We ran GGA-PBEsol on La₂YLuO₆ (P-6m2) and found that its bulk elastic modulus is 108 GPa.
When VCu₃ (Pm-3m) is calculated with HISS (remark: without LO-TO splitting), the top zone-centre optical mode is 247 cm⁻¹.
We ran OFR2 on V₃Ta₂NbC₆ (P4mm) and found that its DOS near EF (about ±0.4 eV) is 0.481 states/eV per atom.
We ran r²SCAN on Fe₄Al₃Ge (Im-3m) and found that its formation enthalpy is -0.09 eV atom⁻¹.
When Cs₄Na₄PoTe₃ (I4mm) is calculated with r²SCAN, the lowest optical phonon frequency at Γ (imaginary shown as negative) is 36.95 cm⁻¹.
We ran PET-OMat-S (machine-learned potential) on ZrCu₂Si₂ (I4/mmm) and found that its lowest optical phonon frequency at Γ (imaginary shown as negative) is 146.2 cm⁻¹.
When Sc₆YN₇ (I4/mmm) is calculated with PET-OMAD-S (machine-learned potential), the lowest optical phonon frequency at Γ (imaginary shown as negative) is 107.9 cm⁻¹.
We ran SCAN on Nb2ZrTiN4 (P3m1) and found that its DOS near EF (about ±0.2 eV) is 0.329 states/eV per atom.
We ran GGA-PBEsol on ScAuO₂ (R-3m) (remark: without LO-TO splitting) and found that its top zone-centre optical mode is 664 cm⁻¹.
When YHfPt4Si2 (P-6m2) (on the lattice of YHfPt4Ga2) is calculated with GGA-PBEsol, the basal-plane resistivity due to electron-phonon scattering at 300 K is 9.491 uOhm cm, the c-axis electron-phonon resistivity at 300 K is 123.4 uOhm cm, the electron-phonon coupling strength λ is 0.179 and the electron mean free path λ (300 K) is 20.25 nm.
We ran r²SCAN+D3(BJ) on Zr₃GeO₈ (I-42m) and found that its calculated band gap Eg is 4.62 eV.
We ran LDA on SnSi₂CGe₂ (I-4m2) and found that its volume per atom is 18.7 A^3/atom.
When LaRu₂Al₂ (I4/mmm) is calculated with r²SCAN, the ρ_calc is 6.852 g/cc, the mean distance to the closest neighbouring atom is 2.610 Å, the unit cell dimension a is 4.509 Å, the c-axis length is 9.418 Å and the average distance from the Al site to its 5 nearest neighbors is 2.518 Å.
We ran Hartree-Fock+SOC on LaOBr (lanthanum oxide bromide) (P4/nmm) and found that its calculated band gap Eg is 12.31 eV. As measured, it has an optical gap of 5.35 eV (powder, diffuse reflectance edge).
When Ti2MoCu (P4/mmm) (on the lattice of Ti2MoAl) is calculated with GGA-PBEsol, the resistivity ρ at 300 K is 33.4 uOhm cm.
When AgAl₅ (P-3m1) is calculated with r²SCAN, the DOS near EF (about ±0.2 eV) is 0.360 states/eV per atom, the direction-averaged Drude plasma frequency is 8.816 eV, the ωp (basal plane) is 9.189 eV, the c-axis Drude plasma frequency is 8.018 eV, the direction-averaged ρλ is 7.736 10⁻¹⁶ Ω m² and the resistivity–mean free path product in the basal plane is 7.220 10⁻¹⁶ Ω m².
We ran r²SCAN on Na2Li2TiO4 (C2/m) and found that its ρ_calc is 2.916 g/cc, its mean distance to the closest neighbouring atom is 1.994 Å, its unit cell dimension a is 10.75 Å, its unit cell dimension b is 3.072 Å, its c-axis length is 7.570 Å and its β (conventional cell) is 128.5 deg.
We ran GGA-PBEsol on ordered In₀.₅Al₀.₅P₀.₅Sb₀.₅ (P222₁) and found that its volume per atom is 26.9 A^3/atom.
When chalcopyrite cadmium silicon diphosphide (uniaxially strained by +3.6% along [110]) is calculated with RS-DDH, the calculated band gap Eg is 1.68 eV. When unstrained CdSiP2 (I-42d) is measured, the band gap is 2.2 eV.
When Ta₃V₂CN₄ (P-6m2) is calculated with GGA-PBEsol, the bulk elastic modulus is 341 GPa.
We ran GGA-PBEsol on AgCd₂GaSe₂S₂ (Fmm2) and found that its shear sound speed (polycrystalline) is 1.841 km/s and its θD from the mean sound velocity is 212.8 K.
We ran r²SCAN on GeSe₂ (germanium(IV) selenide) (Pbcn) and found that its formation enthalpy is 0.01 eV atom⁻¹. In experiments on GeSe2 (phase not stated), the formation enthalpy is -90 kJ/mol (298 K).
We ran MACE-MPA-0 (machine-learned potential) on Ti₃Al₅ (Fmm2) and found that its formation enthalpy is -0.24 eV atom⁻¹.
We ran SCAN+rVV10 on RbMgTlF₄ (I4mm) (under biaxial strain of -2.4% in the (001) plane) and found that its calculated direct gap Eg,dir is 4.396 eV.